Computed values

When tetragonal InCoMn (space group I4mm) is calculated with HSE, the magnetization M is 1.89 μB per atom. We ran r²SCAN on tetragonal Ga3RuMn2 (space group P4/mmm) and found that its magnetization M is 0.00 μB per atom. When monoclinic FeKSe2 (space group C2/c) ((001) in-plane biaxial strain of +0.75%) is calculated with HSE, the magnetization M is 0.00 μB per atom. We ran rMGGAC on cubic Co2NbSi (space group Fm-3m) and found that its magnetization M is 0.74 μB per atom. We ran LDA on trigonal Sn2V2S3Se5 (space group P3m1) (AFM, alternating (10-10) planes) and found that its magnetization M is 0.00 μB per atom. We ran HSE on hexagonal FeS (space group P-6m2) (under 3 GPa pressure) (remark: not the ground state) and found that its magnetization M is 1.90 μB per atom. When BaCoBi2 (space group Cmcm) (spins ferromagnetic) is calculated with GGA-PBEsol, the magnetization M is 0.08 μB per atom. We ran HSE12s on cubic Fe13Ge3 (space group Pm-3m) (+3% [111] uniaxial strain) and found that its magnetization M is 2.37 μB per atom. We ran optB88-vdW on monoclinic VTaSi6C8 (space group Pm) and found that its magnetization M is 0.06 μB per atom. We ran PBEsol+SOC on orthorhombic Mn2TiB4 (space group Immm) and found that its magnetization M is 0.56 μB per atom. When tetragonal GaCo4 (space group I4/m) is calculated with LDA, the magnetization M is 0.93 μB per atom. When tetragonal SnCo2Hf (space group P4_2/mmc) (AFM, alternating (100) planes) is calculated with GGA-PBEsol (remark: doubtful), the magnetization M is 0.00 μB per atom. In the lab, SnCo2Hf (Fm-3m) shows a net moment of 0.502 μB/atom (or 2.15 when corrected for impurity phases, extrapolated to 0 K, by SQUID magnetometry, on an arc-melted, annealed sample). We ran r²SCAN on monoclinic MnFeO3 (space group P2_1/m) (under 8 GPa pressure) and found that its magnetization M is 1.40 μB per atom. We ran MS0 on triclinic FeS6F2 (space group P-1) (in the ferromagnetic phase) and found that its magnetization M is 0.44 μB per atom. We ran GGA-PBEsol on monoclinic NiRu2FeLa2 (space group C2/m) and found that its magnetization M is 0.40 μB per atom. When tetragonal MnLaMg2Ba (space group P4/mmm) is calculated with BEEF-vdW, the magnetization M is 0.40 μB per atom.